Computed values

Pt4Pd (#12), (100) surface plane, 4.0-Å-thick slab by r2SCAN (remark: doubtful: it includes the strain energy of another functional's geometry) → surface energy 2.00 J/m²
chalcopyrite CuGaSe2, Mn replacing Cu (Mn_Cu), -1.6% biaxial strain in the (001) plane, 1/8 doping by WC (remark: doubtful: the moment doesn't fit the electron count, so bands are partly filled on this k-mesh) → net spin moment of the cell 4.187 μB, largest spin moment on one atom 4.078 μB
PbCdS2 (#166), (10-10) surface plane, 3.5-Å-thick slab by PBE+D3(BJ) → electron affinity 3.66 eV
VSn3O8 (#71) by PBE → net magnetic moment 0.08 μB per atom
ScGaAl2O6 (#146), Ge replacing Al (Ge_Al) (site 2 of 2), substitution level 1/8 by PBEsol → net spin moment of the cell 0.940 μB, largest spin moment on one atom 0.292 μB
Mg2TiGeO6 (#146), neutral vacant Ti site (Va_Ti), pure-element reservoirs, 40-atom supercell by PET-OMat-S (machine-learned potential) → formation energy 14.38 eV
Li5Mg (#189) by SevenNet-0 (machine-learned potential) → volume 19.9 Å³ per atom
RuCuAl4 (#166), (11-20) surface plane, 8.1-Å-thick slab by PBE → density of states within about 0.2 eV of the Fermi level 0.459 states/eV per atom
Ga2Al2SbAs3 (#160), (11-20) surface plane, 4.1-Å-thick slab by PBE → ionization potential 5.28 eV
PbCdSe2 (#31) by PBEsol → hole mass (harmonic mean over directions) 0.350 m_e, shear modulus (Hill average) 17.07 GPa, Young's modulus (Hill average) 45.66 GPa, Poisson's ratio (Hill average) 0.337, longitudinal speed of sound in a polycrystal 3.031 km/s
PbRuO3 (#140) by PBE → net magnetic moment 0.27 μB per atom
TiNb2Al8 (#12) by PET-OMat-S (machine-learned potential) → bulk modulus 118 GPa
L12 Fe3Ni (#221), (111) surface plane, 8.0-Å-thick slab by PBE → density of states within about 0.2 eV of the Fermi level 1.216 states/eV per atom, spin polarisation near the Fermi level -37.40 %, largest spin moment on one atom 2.666 μB
LiCaSb (#129), at a (001) biaxial strain of +1%, indices referred to the ordered structure's axes by PBEsol → lattice constant a 4.525 Å, lattice constant c 7.202 Å
BaCaZr2O6 (Fm-3m) by PBE → formation energy -3.23 eV per atom
Hf4Al2CN (#164), (11-20) surface plane, 8.0-Å-thick slab by PBE → work function 3.21 eV
2H-AlP, Pb replacing Al (Pb_Al), substitution level 1/18 by PBEsol → calculated widest gap near the Fermi level 0.870 eV, calculated gap between filled and empty levels 0.000 eV [measured: undoped AlP (phase not stated): band gap 2.45 eV (approximate)]
TiNbC2 (R-3m), (11-20) surface, 7.7 Å film by r2SCAN (remark: doubtful: it includes the strain energy of another functional's geometry) → surface energy 3.51 J/m²
SnS2 (#227), (001) surface plane, 13.2-Å-thick slab by TPSS → electron affinity 5.08 eV [measured: SnS2 (2H polytype, hexagonal layered, P-3m1): electron affinity 4.16 eV (single crystal, (001) face, 300 K, IPES and XPS secondary electron cut-off)]
TiSiN2O (#9) by PBE → formation energy -1.72 eV per atom
TiVCr2O4Cl4, freestanding sheet by PBE+D2 → net magnetic moment 0.75 μB per atom
4H-SiC (P63mc), neutral C-on-Si antisite (site 1 of 2), 32-atom cell, C-rich by PBE+D3(BJ) → formation energy 3.19 eV
SrAuSi3 (#107), neutral vacant Si site (Va_Si) (5-fold site), biaxial ε∥ = +0.75%, (001) plane in the ordered lattice's basis, cell size 25 atoms by PBEsol → density of states within about 0.4 eV of the Fermi level 0.302 states/eV per atom
Sn2SiGeO8 (#71), neutral antisite Ge on the Sn sublattice (Ge_Sn), pure-element reservoirs, 24-atom supercell by LDA (remark: doubtful: it includes the strain energy of another functional's geometry) → formation energy 0.33 eV
layered perovskite Sr2MoO4 (#139) by PET-MAD-S 1.6 (machine-learned potential) → volume 14.0 Å³ per atom
Al5P4As (#160), neutral vacant Al site (Va_Al) (site 2 of 5), 70-atom simulation cell by r²SCAN+rVV10 (remark: doubtful: the moment doesn't fit the electron count, so bands are partly filled on this k-mesh) → net spin moment of the cell 1.222 μB, largest spin moment on one atom 0.342 μB
r-BN (#160), freestanding sheet, 3-layer slab by rev-vdW-DF2 (remark: doubtful) → electron affinity 1.54 eV [measured: BN (cubic, F-43m): electron affinity -0.3 eV]
ScLiSn (#216), Pb replacing Li (Pb_Li), substitution level 1/8 by PET-OMAD-S (machine-learned potential) → substitution energy 1.18 eV
Ca2F3Cl (#160) by PBE → formation energy -3.56 eV per atom
TaNbO5 (#31), (100) surface plane, 5.8-Å-thick slab by revTPSS (remark: doubtful: it includes the strain energy of another functional's geometry) → surface energy 0.69 J/m²
NbWSi4 (#12), (100) surface plane, 4.0-Å-thick slab by rev-vdW-DF2 → work function 4.56 eV
IrCS4 (P21/c) by PBEsol → bulk modulus 60 GPa